{"compound": "EuCu2Ge2", "space_group": "I4/mmm", "method": "the Hubbard-I limit (on PBEsol, with multiplets scaled to measurement)", "f-ion oxidation state (Hubbard-I)": 2}
{"compound": "Cs2Pd3Se5", "space_group": "R-3m", "method": "HSEsol", "calculated minimum vertical gap between the valence and conduction bands [eV]": 1.72, "ρ [g/cc]": 5.55, "formation energy with respect to competing phases [meV atom⁻¹]": 33}